{"compound": "CoPb3S4", "space_group": "Cmmm", "method": "SevenNet-0 (machine-learned potential)", "remark": "not the ground state; without LO-TO splitting", "highest phonon wavenumber at q = 0 (without LO–TO splitting) [cm⁻¹]": 255}
{"compound": "MgHfSi", "space_group": "P6_3/mmc, No. 194", "method": "GGA-PBEsol", "remark": "without LO-TO splitting", "highest phonon wavenumber at q = 0 (without LO–TO splitting) [cm⁻¹]": 401}
{"compound": "TlCuTiN2", "space_group": "P-4m2, No. 115", "method": "PET-MAD-S 1.6 (machine-learned potential)", "remark": "without LO-TO splitting", "highest phonon wavenumber at q = 0 (without LO–TO splitting) [cm⁻¹]": 533}
{"compound": "ordered Hf0.5Zr0.5C", "space_group": "P4/mmm, No. 123", "method": "PET-MAD-S 1.6 (machine-learned potential)", "remark": "without LO-TO splitting", "highest phonon wavenumber at q = 0 (without LO–TO splitting) [cm⁻¹]": 530}
{"compound": "Cs2CdPbI6", "space_group": "Fm-3m, No. 225", "method": "PET-MAD-S 1.6 (machine-learned potential)", "remark": "without LO-TO splitting", "highest phonon wavenumber at q = 0 (without LO–TO splitting) [cm⁻¹]": 131}
{"compound": "ordered InSb0.5As0.5", "space_group": "P-4m2, No. 115", "system": "+3% uniaxial strain along [001]", "method": "GGA-PBE", "remark": "without LO-TO splitting", "highest phonon wavenumber at q = 0 (without LO–TO splitting) [cm⁻¹]": 191}
{"compound": "ordered Si0.5Sn0.5", "space_group": "C2/c, No. 15", "system": "+1% biaxial strain in the (001) plane, other dimensions held", "method": "MACE-MPA-0 (machine-learned potential)", "remark": "without LO-TO splitting", "highest phonon wavenumber at q = 0 (without LO–TO splitting) [cm⁻¹]": 368}
{"compound": "cubic caesium lead triiodide", "method": "PET-OMat-S (machine-learned potential)", "remark": "without LO-TO splitting", "highest phonon wavenumber at q = 0 (without LO–TO splitting) [cm⁻¹]": 61}
{"compound": "MnFePdNi5", "space_group": "Pmm2, No. 25", "method": "PET-OMat-S (machine-learned potential)", "remark": "without LO-TO splitting", "highest phonon wavenumber at q = 0 (without LO–TO splitting) [cm⁻¹]": 270}
{"compound": "hcp Ag", "space_group": "P63/mmc", "system": "+2.4% biaxial strain in the (10-10) plane", "method": "r²SCAN", "remark": "without LO-TO splitting", "highest phonon wavenumber at q = 0 (without LO–TO splitting) [cm⁻¹]": 148}
{"compound": "Ti2CS2", "space_group": "I4/mmm, No. 139", "method": "r2SCAN+rVV10", "remark": "without LO-TO splitting", "highest phonon wavenumber at q = 0 (without LO–TO splitting) [cm⁻¹]": 569}
{"compound": "Ir2ZnB2", "space_group": "I4/mmm, No. 139", "system": "-3.6% biaxial strain in the (001) plane", "method": "PET-OMAD-S+D3(BJ) (machine-learned potential)", "remark": "without LO-TO splitting", "highest phonon wavenumber at q = 0 (without LO–TO splitting) [cm⁻¹]": 743}
{"compound": "rocksalt columbium carbide", "space_group": "Fm-3m, No. 225", "system": "on the lattice of NbN", "method": "r²SCAN", "remark": "without LO-TO splitting", "highest phonon wavenumber at q = 0 (without LO–TO splitting) [cm⁻¹]": 562, "experiment": "unstrained NbC (Fm-3m): zone-centre TO phonon = 17 THz (zone-centre optical mode, TO and LO not distinguished)"}
{"compound": "calcium zirconium trioxide", "space_group": "R-3, No. 148", "method": "MACE-MPA-0+D3(BJ) (machine-learned potential)", "remark": "without LO-TO splitting", "highest phonon wavenumber at q = 0 (without LO–TO splitting) [cm⁻¹]": 627}
{"compound": "ordered Ga0.4Al0.6As", "space_group": "I-4m2, No. 119", "system": "-0.8% biaxial strain in the (001) plane", "method": "GGA-PBE", "remark": "without LO-TO splitting", "highest phonon wavenumber at q = 0 (without LO–TO splitting) [cm⁻¹]": 381}
{"compound": "GaAlSb2", "space_group": "Pmn21", "method": "MACE-MPA-0+D3(BJ) (machine-learned potential)", "remark": "without LO-TO splitting", "highest phonon wavenumber at q = 0 (without LO–TO splitting) [cm⁻¹]": 302}
{"compound": "WRuIrCo", "space_group": "Pmmm, No. 47", "method": "GGA-PBEsol", "remark": "without LO-TO splitting", "highest phonon wavenumber at q = 0 (without LO–TO splitting) [cm⁻¹]": 219}
{"compound": "Cd2ZnSeTe2", "space_group": "P3m1, No. 156", "method": "GGA-PBE", "remark": "without LO-TO splitting", "highest phonon wavenumber at q = 0 (without LO–TO splitting) [cm⁻¹]": 200}
{"compound": "ordered Sc0.5Al0.5N", "space_group": "P-6m2, No. 187", "method": "GGA-PBEsol", "remark": "without LO-TO splitting", "highest phonon wavenumber at q = 0 (without LO–TO splitting) [cm⁻¹]": 666}
{"compound": "Sn2Si", "space_group": "P3m1, No. 156", "method": "r²SCAN", "remark": "without LO-TO splitting", "highest phonon wavenumber at q = 0 (without LO–TO splitting) [cm⁻¹]": 335}
{"compound": "B2 TiRu", "space_group": "Pm-3m, No. 221", "system": "+2.4% uniaxial strain along [110], other dimensions held", "method": "PET-OMat-S (machine-learned potential)", "remark": "without LO-TO splitting", "highest phonon wavenumber at q = 0 (without LO–TO splitting) [cm⁻¹]": 206}
{"compound": "PtNiSi", "space_group": "Pm, No. 6", "method": "MACE-MPA-0 (machine-learned potential)", "remark": "without LO-TO splitting", "highest phonon wavenumber at q = 0 (without LO–TO splitting) [cm⁻¹]": 411}
{"compound": "ordered CdSe0.5Te0.5", "space_group": "P3m1, No. 156", "system": "-1.5% biaxial strain in the (0001) plane", "method": "bond-order (force field)", "remark": "without LO-TO splitting", "highest phonon wavenumber at q = 0 (without LO–TO splitting) [cm⁻¹]": 219}
{"compound": "WZ gallium monoarsenide", "system": "+0.75% uniaxial strain along [0001]", "method": "GGA-PBE", "remark": "without LO-TO splitting", "highest phonon wavenumber at q = 0 (without LO–TO splitting) [cm⁻¹]": 245, "experiment": "GaAs (P63mc): highest zone-centre phonon = 267 cm⁻¹ (nanostructure, Raman scattering at room temperature)"}